DFT results

We ran DFT-PBE on fluorite CdF2 and found that its volume is 13.7 Å³ per atom. When it is measured, the volume is 13.03 Å³/atom (diffraction).
We ran PET-MAD-S 1.6 (machine-learned potential) on Al4Sr (I4/mmm) and found that its volume is 22.2 Å³ per atom.
We ran DFT-r2SCAN on Sn2Li7 (Cmmm) and found that its volume is 17.7 Å³ per atom. Measurements on it find a volume of 17.84 Å³/atom (diffraction).
When Sc4AlN5 (C2/m) is calculated with SevenNet-0+D3(BJ) (machine-learned potential), the volume is 10.6 Å³ per atom.
When Au2Pd (I4/mmm) is calculated with DFT-PBE, the volume is 17.2 Å³ per atom.
We ran PET-OMat-S (machine-learned potential) on Ga8InAlSb10 (Pm) and found that its volume is 30.7 Å³ per atom.
We ran PBE+D3(BJ) on Ga2TeSe (R3m) and found that its volume is 27.1 Å³ per atom.
We ran DFT-PBE on triclinic CaGe2O5 and found that its volume is 11.9 Å³ per atom. Experiment gives it a volume of 11.35 Å³/atom (diffraction).
When Pd2TeSeS2 (P21) is calculated with DFT-PBEsol, the volume is 20.6 Å³ per atom.
When Sn3GeS5Se3 (P1) is calculated with SevenNet-l3i5 (machine-learned potential), the volume is 25.0 Å³ per atom.
When L12 YAl3 (Pm-3m) is calculated with PET-MAD-S 1.6 (machine-learned potential), the volume is 19.2 Å³ per atom.
When Tl9ScY2 (P-3m1) is calculated with DFT-PBEsol, the volume is 25.1 Å³ per atom.
When pyrite-type PtSb2 (Pa-3) is calculated with PET-OMat-S (machine-learned potential), the volume is 23.4 Å³ per atom. In the lab, it shows a volume of 22.28 Å³/atom (diffraction).
We ran PET-OMat-S+D3(BJ) (machine-learned potential) on As2Se3 (C2/m) and found that its volume is 23.2 Å³ per atom. As measured, As2Se3 (C2/m) has a volume of 23.13 Å³/atom (diffraction).
When Ga3Ca2SrGe3H3 (R3) is calculated with revPBE+D3(BJ), the volume is 17.4 Å³ per atom.
We ran SevenNet-0 (machine-learned potential) on Zn2SrSb2 (P-3m1) and found that its volume is 28.0 Å³ per atom. Experimentally, Zn2SrSb2 (P-3m1) has a volume of 27.06 Å³/atom (diffraction).
When VSc5ZrTe2 (Amm2) is calculated with DFT-r2SCAN, the volume is 22.7 Å³ per atom.
When SnO (Pmn21) is calculated with DFT (LDA) (remark: doubtful: it relaxed to a cell whose proportions differ from the given one's by over 8%), the volume is 17.0 Å³ per atom. In experiments on SnO (P4/nmm), the volume is 17.46 Å³/atom (diffraction).
When Sn3ZrSe8 (P-3m1) is calculated with PET-MAD-S 1.6+D3(BJ) (machine-learned potential), the volume is 26.0 Å³ per atom.
When In2PAs (P1) is calculated with DFT-r2SCAN, the volume is 27.1 Å³ per atom.
We ran DFT-PBEsol on CdAs2O6 (P-31m) and found that its volume is 11.3 Å³ per atom. Experimentally, it has a volume of 10.91 Å³/atom (293 K, diffraction).
When Ti2NbN3 (I4/mmm) is calculated with PET-MAD-S 1.6 (machine-learned potential), the volume is 10.0 Å³ per atom.
When Sc2InN3 (P-3m1) is calculated with SevenNet-0 (machine-learned potential), the volume is 11.9 Å³ per atom.
When Ga2Al3As5 (Imm2) is calculated with vdW-DF2, the volume is 25.5 Å³ per atom.